At the hybrid DFT (HSE06) level, hexagonal LiSrP [P6̄m2] (+1.2% biaxial strain parallel to (112̄0)) (remark: without LO-TO splitting) shows a top optical phonon of 426 cm⁻¹.

At the AM05 level, tetragonal CaNi₄AsP₂ [P4/mmm] shows a calculated band gap of 0.00 eV.

At the DFT (r2SCAN) level, trigonal HgZn₃Se₂Te₂ [P3m1] (remark: doubtful: the gap is so narrow that the bands may be crossed or inverted) shows a calculated band gap of 0.04 eV.

According to rVV10, LiScCl4 [P2/m] has a bulk modulus of 21 GPa.

According to SevenNet-l3i5 (machine-learned potential), Ti2GaN [R3m] has an elastic constant C44 of 53.88 GPa, a Poisson's ratio (Hill average) of 0.319, a longitudinal speed of sound in a polycrystal of 6.427 km/s, a transverse speed of sound in a polycrystal of 3.312 km/s and an elastic Debye temperature of 468.2 K.

At the DFT-PBEsol level, orthorhombic Mo₃Rh [Immm] shows a lowest optical phonon at the zone centre (negative if imaginary) of 97.55 cm⁻¹.

According to GW (G₀W₀@HSE06), rhombohedral CsAg₂YCl₆ [R3̄] has a calculated smallest direct gap of 5.968 eV.

According to PET-OMat-S (machine-learned potential), hexagonal Zr₃IrRhNiAl₃ [P6̄] has an energy of formation of -0.82 eV per atom.

According to DFT (r2SCAN), monoclinic Rb₂PdHg₂Cl₈ [C2/m] ([010]–[001] shear strain: +2.25%) has a static permittivity of 7.5.

At the PET-OMat-S (machine-learned potential) level, hexagonal Hf₄InPtN₂ [P6̄m2] shows an energy of formation of -1.18 eV per atom.

At the PET-OMat-S (machine-learned potential) level, rhombohedral MgCd₂Zn₃O₆ [R3] (remark: without LO-TO splitting) shows a top optical phonon of 544 cm⁻¹.

According to DFT-PBEsol, rhombohedral Ba₂AuO₂Cl [R3̄m] ((112̄0)-plane biaxial strain: +2%, cell clamped out of plane) has an energy relative to the unstrained cell of 6.023 meV/atom and a mean in-plane stress, positive in tension of 1.828 GPa.

Experiment gives unstrained InN (P63mc) a volume of 15.39 Å³/atom (diffraction). According to DFT-PBEsol, zinc-blende indium mononitride (under uniaxial strain of -1.2% in the [111] direction) has a volume of 15.5 Å³ per atom.

According to DFT-PBEsol, cubic Ta₂WTi [Fm3̄m] (keeping the Ta₂WCu lattice) has a lowest optical phonon at the zone centre (negative if imaginary) of 139.5 cm⁻¹.

According to rVV10, Mg2Cl3Br [Pmm2] has a mean electron mass of 0.36 electron masses.

At the hybrid DFT (HSE06) level, TaSnSi2CGe3 [Cm] shows a calculated band gap of 0.00 eV.

At the DFT-PBEsol level, trigonal CTiV [P3̄m1] (2/2 superlattice) shows a bulk modulus of 183 GPa.

At the r2SCAN+D3(BJ) level, monoclinic CsKLi₂O₂ [Cm] shows a calculated band gap of 2.63 eV.

At the DFT-PBEsol level, Mg3Mn2FePt6 [Cmmm] (remark: not the ground state; doubtful: it relaxed to a cell whose proportions differ from the given one's by over 8%) shows a net moment of 1.00 μB per atom.

At the r2SCAN+SOC level, rhombohedral Nb₃W₂ [R3̄m] shows a volume of 17.1 Å³ per atom.

At the DFT (r2SCAN) level, rhombohedral Ag₇TaO₆ [R3] shows an energy of formation of -0.80 eV per atom.

At the GFN1-xTB (tight binding) level, rhombohedral Pb₃ZnSe₂Te₂ [R3̄m] shows a shear modulus (Hill average) of 13.15 GPa, a Young's modulus (Hill average) of 37.24 GPa, an elastic constant C11 of 83.82 GPa, an elastic constant C12 of 66.36 GPa, an elastic constant C13 of 64.69 GPa and an elastic constant C33 of 108.5 GPa.

According to DFT-PBEsol, cubic calcium difluoride (CaF₂) [Fm3̄m] (under uniaxial strain of -2.25% in the [111] direction) has an energy relative to the unstrained cell of 2.206 meV/atom and a uniaxial stress, positive in tension of -2.110 GPa.

According to r2SCAN+rVV10, trigonal CoBi₂O₆ [P3̄1m] (ε = +2.4% along [0001], all other strain components zero) has a density of states within about 0.2 eV of the Fermi level of 0.284 states/eV per atom, a spin polarisation near the Fermi level of -94.22 %, a largest spin moment on one atom of 2.715 μB, an energy relative to the unstrained cell of 3.135 meV/atom and a uniaxial stress, positive in tension of 3.336 GPa.